Calculated properties

We ran HSE06 on BiSbTe₃ [R3m, No. 160] and found that its theoretical band gap is 0.32 eV. When a (010)-oriented ordered Ge₀.₅Si₀.₅O₂ surface [Cmmm, No. 65] (t_film = 9.2 Å) is calculated with GGA-PBEsol, the theoretical band gap is 2.03 eV. When a (112̄0)-oriented Hg₃S₂Te surface [P3m1, No. 156] (t_film = 4.4 Å) is calculated with HSE06, the theoretical band gap is 2.02 eV. We ran GGA-PBE on the (11-20) surface of BeZnO2 [P3m1] (4.5 Å film) and found that its theoretical band gap is 2.65 eV. We ran HSE06 on a 2D sheet of BeCl₂ [P3̄m1, No. 164] (3 layers thick) and found that its theoretical band gap is 7.29 eV. We ran GGA-PBEsol on a (0001)-oriented GaAlO₃ surface [R3̄, No. 148] (t_film = 17.9 Å) and found that its theoretical band gap is 3.56 eV. In the lab, GaAlO3 (alloy, R-3c) shows a band gap of 6.45 eV (film, XPS energy-loss onset). We ran GFN1-xTB (tight binding) on ordered Si₀.₃₇₅Ge₀.₆₂₅ [P4̄3m, No. 215] and found that its theoretical band gap is 0.24 eV. We ran GGA-PBE on MoSeTe [P6₃mc, No. 186] and found that its theoretical band gap is 0.56 eV. We ran HSE06@PBE on zinc-blende CdTe [F4̄3m, No. 216] and found that its theoretical band gap is 1.58 eV. Experiment gives it a band gap of 1.45 eV (298 K). When Sn₂TeSSe₂ [P2/m, No. 10] is calculated with optB88-vdW, the theoretical band gap is 0.00 eV. We ran GW (G0W0@PBE) on YAlO₃ [R3̄c, No. 167] and found that its theoretical band gap is 7.16 eV. We ran HSE06@PBE on MgCdSn₂Si₄O₁₂ [C2, No. 5] and found that its theoretical band gap is 4.42 eV. We ran GGA-PBE on InGaNAs [Pmc2₁, No. 26] and found that its theoretical band gap is 0.00 eV. We ran LDA on a (100)-oriented BiYO₂Te surface [I4mm, No. 107] (t_film = 7.8 Å) and found that its theoretical band gap is 1.22 eV. When a (112̄0)-oriented ordered MnSe₀.₅Te₀.₅ surface [R3m, No. 160] (t_film = 8.5 Å) is calculated with r²SCAN (remark: not the ground state), the theoretical band gap is 0.38 eV. As measured, MnSe0.5Te0.5 (alloy, P63mc) has a band gap of 2.7 eV (film, UV-visible optical transmission). When a (112̄0)-oriented CSi₃ surface [R3m, No. 160] (t_film = 9.9 Å) is calculated with MS2, the theoretical band gap is 0.00 eV. When a 2D sheet of ordered BiBr₀.₅Cl₂.₅ is calculated with LDA (VWN), the theoretical band gap is 3.19 eV. We ran HSE06@PBE on the (010) facet of tsumgallite (HGaO₂) (t_film = 6.0 Å) and found that its theoretical band gap is 4.74 eV. In experiments on HGaO2 (α, Pnma), the optical gap is 5.27 eV (direct allowed transition, sol-gel dip-coated film on quartz, UV-VIS absorption). When a (0001)-oriented beta-Si₃N₄ surface (t_film = 5.8 Å) is calculated with RPBE, the theoretical band gap is 2.30 eV. Measurements on bulk Si3N4 (amorphous) find a band gap of 5.0 eV (approximate value). We ran HSE06@PBE on a (001) thin film of MgO (t ≈ 8 Å, outermost Mg atoms replaced with Zn) and found that its theoretical band gap is 3.11 eV. We ran HSE06@PBE on Mg₃HgSTe₃ [P3m1, No. 156] and found that its theoretical band gap is 1.37 eV. When a (112̄0)-oriented LiMg₇ surface [P6̄m2, No. 187] (t_film = 4.8 Å) is calculated with GGA-PBEsol, the theoretical band gap is 0.00 eV. We ran GGA-PBEsol on the (001) surface of Ti2GeSi3 [P2/c] (6.4 Å film) and found that its theoretical band gap is 0.00 eV. We ran PBE0@PBE on a (100)-oriented BaLaGaO₄ surface [I4mm, No. 107] (t_film = 4.0 Å) and found that its theoretical band gap is 4.71 eV. We ran GGA-PBEsol on a (112̄0)-oriented InGaAsSb surface [P3m1, No. 156] (t_film = 4.3 Å) and found that its theoretical band gap is 1.41 eV. We ran r²SCAN on KNaTiO₃ [C2/c, No. 15] and found that its theoretical band gap is 4.19 eV. When ordered Sn₀.₅Ge₀.₅Se₂ [P2/m, No. 10] is calculated with vdW-DF-cx, the theoretical band gap is 0.00 eV. We ran HSE06 on Cd₂HfTiO₆ [R3, No. 146] and found that its theoretical band gap is 4.10 eV. When CaZnCd₂O₄ [P4̄2m, No. 111] is calculated with LDA, the theoretical band gap is 0.85 eV. When CsI3 [Pnma] is calculated with HSE06@PBE, the theoretical band gap is 2.72 eV. When it is measured, the band gap is 1.79 eV (single crystal). When the (0001) facet of quartz (SiO₂) [P3₁21, No. 152] (t_film = 10.9 Å) is calculated with HSE06@PBE, the theoretical band gap is 5.66 eV. Experiment gives bulk SiO2 (quartz, P3121) a band gap of 9.0 eV (approximate). We ran GGA-PBEsol on a sheet of SnPtSe3S and found that its theoretical band gap is 0.78 eV.